- SnLiK₂Cl₅ (Cmc2₁, no. 36): r2SCAN+rVV10 mean atoms-in-molecules (AIM) basin volume for K 21.3 Å3, mean atoms-in-molecules (AIM) basin volume for Li 4.0 Å3, mean atoms-in-molecules (AIM) basin volume for Sn 27.1 Å3, mean atoms-in-molecules (AIM) basin volume for Cl 34.4 Å3
- NiTeO₄ (P2/m, no. 10): r2SCAN+U+rVV10 elastic stiffness C44 95.5 GPa, elastic stiffness C55 31.4 GPa, elastic stiffness C66 37.4 GPa, elastic stiffness C15 -7.8 GPa, elastic stiffness C25 -21.8 GPa, elastic stiffness C35 -54.2 GPa
- PtPd₅Sc₄ (C2/m, no. 12): r²SCAN average net Bader charge per Sc atom 1.63 e, average net Bader charge per Pd atom -1.02 e, average net Bader charge per Pt atom -1.40 e
- AgEu₂Si₃ (Fddd, no. 70): r²SCAN reflectance at 450 nm 44 %, reflectance at 550 nm 42 %, reflectance at 633 nm 39 %, reflectance at 650 nm 38 %
- LiAgHfCl6 (P-31c): HSE calculated smallest valence-to-conduction band separation at the same k-point 4.31 eV, calculated band gap including spin-orbit coupling 4.23 eV, calculated smallest direct gap including spin–orbit coupling (SOC) 4.27 eV
- Pt₂Fe (P6̄2m, no. 189): r²SCAN interband contribution to ε2 at 3 eV 24, interband contribution to ε2 at 5 eV 6.5
- SnIn₃O₆ (R3̄, no. 148): r²SCAN modulus of rigidity (G) 51.6 GPa, elastic modulus (E) 139 GPa, Poisson's coefficient ν 0.35, theoretical density 6.88 g cm⁻³, incompressibility K 151 GPa, A^U 0.33
- AuPdSr (Imma, no. 74): r²SCAN interband contribution to ε2 at 3 eV 7.8, interband contribution to ε2 at 5 eV 4.2
- AgIr4S8 (C2/m): r²SCAN lightness (L*) 66, colour parameter a* 1, b* (CIELAB color) -4, CIELAB chroma C* 4
- Zn₄Ag₂Y (I4/mmm, no. 139): r²SCAN E_form -0.2 eV atom⁻¹
- Ba2LaTaO6 (R-3): r²SCAN number of electrons in occupied 5d states per Ta atom 2.4, Ta 5d-band center vs. VBM (occupied states) -2.94 eV, number of electrons in occupied 2p states per O atom 5.0, O 2p-band center vs. VBM (occupied states) -1.48 eV
- HfNi15Al4 (P4/mmm): r²SCAN modulus of rigidity (G) 100 GPa, elastic modulus (E) 258 GPa, Poisson's coefficient ν 0.29, theoretical density 8.58 g cm⁻³, incompressibility K 201 GPa, A^U 1.0
- CaMg2Au4 (Immm): r²SCAN Vzz(Ca) -1.78 ×10²¹ V/m², EFG asymmetry (Ca) 0.68, Ca NQCC (absolute value) 1.76 MHz, highest nuclear quadrupole resonance frequency of calcium 0.358 MHz, Vzz(Mg) -0.28 ×10²¹ V/m², EFG asymmetry (Mg) 0.48
- PmNdK₂Te₄ (P2/m, no. 10): HSE (remark: 4f levels left out) calculated energy gap 1.9 eV
- Al₃ZnPt₄Ca₂ (P4̄m2, no. 115): r²SCAN elastic stiffness C11 145 GPa, elastic stiffness C12 92.2 GPa, elastic stiffness C13 107 GPa, elastic stiffness C33 160 GPa, elastic stiffness C44 41.6 GPa, elastic stiffness C66 41.6 GPa
- C15H10BrFO3S (P-1): r2SCAN+rVV10 number of electrons in occupied 2p states per C atom 2.7, C 2p-band center vs. VBM (occupied states) -4.93 eV, number of electrons in occupied 1s states per H atom 0.7, H 1s-band center vs. VBM (occupied states) -5.75 eV, number of electrons in occupied 2p states per O atom 4.6, O 2p-band center vs. VBM (occupied states) -4.12 eV
- Mg2Ga2Al (P4/mbm): r²SCAN lightness (L*) 88, colour parameter a* -8, b* (CIELAB color) -5, CIELAB chroma C* 9
- BaNp2F8 (C2/m): r2SCAN+U E_hull 33 meV atom⁻¹, theoretical density 7.32 g cm⁻³
- UCe₂Sr₃As₆ (C2/m, no. 12): r2SCAN+rVV10 (remark: One compound that might be among its lowest competing phases, Ce5UAs6 (from Alexandria, space group C2/m, with 12 atoms in its primitive cell), went uncalculated, so the energy above the hull may be too low) E_hull 0.0 meV atom⁻¹
- InZn₃Au₄Ca₂ (P4̄m2, no. 115): r²SCAN E_form -0.5 eV atom⁻¹
- Hf₄Pd₃SrO₁₂ (Im3̄, no. 204): r²SCAN energy separation between the two highest valence bands 0.05 eV
- Cs4CuSb2Cl12 (C2/m): r2SCAN+U+rVV10 volume per atom 30 Å^3/atom
- RbScGa2Cl6 (R3): r2SCAN+rVV10 number of electrons in occupied 4p states per Rb atom 6.0, Rb 4p-band center vs. VBM (occupied states) -9.76 eV, number of electrons in occupied 3d states per Sc atom 1.5, number of electrons in occupied 4s states per Ga atom 1.9, Ga 4s-band center vs. VBM (occupied states) -2.64 eV, number of electrons in occupied 4p states per Ga atom 0.8
- Ir₂Co (Cm, no. 8): r²SCAN average net Bader charge per Co atom 0.49 e, average net Bader charge per Ir atom -0.25 e